First-principles data

compound & symmetry & theory & remark & result & experiment \\
\hline
Tl2AgF8 (thallium silver fluoride) & C2/m & hybrid DFT (HSE06) & - & sizes of the largest moments within atomic spheres (Ag) 0.62 μB & - \\
intermetallic TaNbSn & I4mm & DFT (r2SCAN) & - & plasma frequency 4.10 eV; rms Fermi velocity 5.73 ×10⁵ m/s; resistivity times mean free path 17.9 ×10⁻¹⁶ Ω m²; lowest plasma frequency 3.91 eV; highest plasma frequency 4.45 eV; resistivity times mean free path along best axis 15.4 ×10⁻¹⁶ Ω m² & - \\
Ca3Cr2O7 (calcium chromium oxide) & I4/mmm & r2SCAN+U & - & mean electron mass 23.00 electron masses & - \\
TaSi & P213 & DFT (r2SCAN) & - & colour CIELAB (L*) 76; colour CIELAB (a*) -1; colour CIELAB (b*) 3; colour CIELAB (C*) 4 & - \\
Cu2Sn3 & P63/mmc & DFT (r2SCAN) & - & interband ε2 (3 eV) 11; interband ε2 (5 eV) 5.4 & - \\
LiLa2Pt4Ge3 (lithium lanthanum platinum germanide) & P-4m2 & DFT (r2SCAN) & - & states at Fermi level with spin-orbit coupling 0.49 per eV per atom & - \\
KNbOCl4 & C2 & r2SCAN+rVV10 & - & energy above hull 0.0 meV/atom; cohesive energy 4.36 eV/atom; density 2.91 g/cm³ & - \\
Nd2MgRuO6 (neodymium magnesium ruthenium oxide) & P21/c & DFT (r2SCAN) & - & other spins edge below the valence band top 0.47 eV; other spins edge above the conduction band bottom 1.87 eV & - \\
KInW2O8 (potassium indium tungstate) & P-3m1 & DFT (r2SCAN) & - & electron mass (in the ab plane) 3.7 m_e; electron mass (along c) 6.6 m_e & - \\
LaPa3N6 & P21/m & DFT (r2SCAN) & - & mean electron mass 1.20 electron masses & - \\
KAg2ZrF8 (potassium silver zirconium fluoride) & P-1 & DFT (r2SCAN) & - & energy of formation -2.69 eV per atom & - \\
BaSr2SnSe4 & Imma & r2SCAN+rVV10 & - & nearest neighbours (Sr–Se) 3.09 Å; nearest neighbours (Sn–Se) 3.12 Å; nearest neighbours (Ba–Se) 3.21 Å & - \\
intermetallic Sc8Ru2Al & Imm2 & DFT (r2SCAN) & - & elastic constant (C11) 114 GPa; elastic constant (C12) 57.4 GPa; elastic constant (C13) 66.2 GPa; elastic constant (C22) 131 GPa; elastic constant (C23) 62.9 GPa; elastic constant (C33) 126 GPa & - \\
La6P2Te3S & C2/m & hybrid DFT (HSE06) & - & calculated band gap 0.00 eV & - \\
intermetallic Ca3Zn4 & Cmcm & DFT (r2SCAN) & - & interband ε2 (0.5 eV) 85; interband ε2 (0.75 eV) 50; interband ε2 (1 eV) 33; interband ε2 (1.25 eV) 27; interband ε2 (1.5 eV) 20; interband ε2 (2 eV) 11 & - \\
Ag2Mo2O7 (silver dimolybdate) & C2/m & hybrid DFT (HSE06) & - & calculated band gap 3.25 eV & Ag2Mo2O7 (P-1): band gap = 2.63 eV (diffuse reflectance) \\
BeSe (beryllium selenide) & P-3m1 & r2SCAN+rVV10 & - & electron mass (in the ab plane) 0.33 m_e; electron mass (along c) 2.5 m_e & - \\
InHfTaO6 (indium hafnium tantalum oxide) & P-31c & DFT (r2SCAN) & - & energy of formation -2.92 eV per atom & - \\
Y2MgPd4Ge3 (yttrium magnesium palladium germanide) & P-4m2 & DFT (r2SCAN) & - & absorption of a small sphere in water (400 to 700 nm) 24 μm²/μm³; absorption of a small sphere in water (700 to 1350 nm) 7.0 μm²/μm³ & - \\
Y4Mo2Al3C3 (yttrium molybdenum aluminum carbide) & C2/c & DFT (r2SCAN) & - & energy of formation -0.42 eV per atom & - \\
TbYH2I4 & P-6m2 & hybrid DFT (HSE06) & 4f levels left out & calculated band gap 3.62 eV & - \\
VNi2Ru & P4/mmm & DFT (r2SCAN) & - & bulk modulus 250 GPa & - \\
C10H4F4O2 & P-1 & r2SCAN+rVV10 & - & electron density of states mass 1.9 m_e; effective density of conduction states at 300 K 6.3e+19 per cm³; distance to the next conduction band 0.26 eV; hole mass 33 m_e; hole density of states mass 9.5 m_e; effective density of valence states at 300 K 7.3e+20 per cm³ & - \\
Ni3AuC & Pm-3m & DFT (r2SCAN) & - & bulk modulus 222 GPa & - \\